Experiment gives bulk SrPtAs (P63/mmc) a band gap of 0 eV (a metal, no gap). At the DFT-PBEsol level, the (11-20) face of hexagonal SrPtAs (P-6m2) (10.6 Å slab) shows a calculated bandgap of 0.00 eV.
According to SCAN, trigonal BaVAsO6 (P312) has a calculated bandgap of 1.81 eV.
According to DFT-PBEsol, the (10-10) face of rhombohedral Cs3Rb2AuBi2 (R-3m) (5.5 Å slab) (remark: doubtful: the gap is so narrow that the bands may be crossed or inverted) has a calculated bandgap of 0.07 eV.
At the DFT-HSE06 level, a film with its surfaces parallel to the (100) planes of Fe7Ni3 (t_film ≈ 13 Å, surface ∥ parent {110}_cubic, outermost Fe → Mn) shows a calculated bandgap of 0.00 eV.
At the DFT-HSE06 level, the (110) face of monoclinic RuOsTe4 (P2/m) (9.6 Å slab) shows a calculated bandgap of 0.95 eV.
According to HSE12s, the (11-20) face of rhombohedral ZrV3C4 (R-3m) (6.0 Å slab) has a calculated bandgap of 0.00 eV.
When SnSe (alpha phase, Pnma) is measured, the band gap is 1.4 eV (few layers, film, 6 layers, 4.2 K, scanning tunneling spectroscopy). According to DFT-HSE06, a sheet of alpha-SnSe (Pnma) (3 layers) has a calculated bandgap of 1.28 eV.
At the DFT-r2SCAN level, GaAlPSb (Cm) shows a calculated bandgap of 0.59 eV.